DFT results

r2SCAN+rVV10 run on AlB2-type UB2 finished: atomic volume = 11.1 Å³ per atom; vs experiment: volume 11.28 Å³/atom (diffraction)